Crystal & Space group & System & Theory & Volume [Å³ per atom] & experiment \\
\hline
AgAl$_6$Hf$_4$Zn & C2/m & - & rev-vdW-DF2 & 17 & - \\
ordered Cs$_{0.5}$Rb$_{0.5}$Os$_2$O$_6$ & I-4m2 & - & DFT (PBEsol) & 14 & - \\
FeIn$_2$ & Fmmm & - & DFT (PBE) & 20 & - \\
ordered Cd$_{0.8}$Hg$_{0.2}$Se & P6$_3$mc & - & MACE-MPA-0+D3(BJ) (machine-learned potential) & 29 & - \\
Rb5Cl4I & P4/mmm & - & PET-MAD-S 1.6 (machine-learned potential) & 38 & - \\
Ge$_2$PbSi & P3m1 & -1% biaxial strain in the (11-20) plane & MACE-MPA-0 (machine-learned potential) & 26 & - \\
Ba$_2$S$_3$ & I4$_1$md & - & MACE-MPA-0 (machine-learned potential) & 30 & - \\
HgPbSeTe & P4/mmm & at 4 GPa & PET-OMAD-S (machine-learned potential) & 26 & - \\
SnSi7 & P-43m & -1% biaxial strain in the (001) plane & GFN1-xTB (tight binding) & 23 & - \\
antifluorite Mg2Sn & Fm-3m & - & SevenNet-0 (machine-learned potential) & 26 & volume 25.80 Å³/atom (diffraction) \\
CuPt-ordered In$_{0.5}$Ga$_{0.5}$P & R3m & - & DFT (PBE) & 24 & - \\
PdS$_2$Te$_2$Ti & P2/m & - & DFT (r2SCAN) & 23 & - \\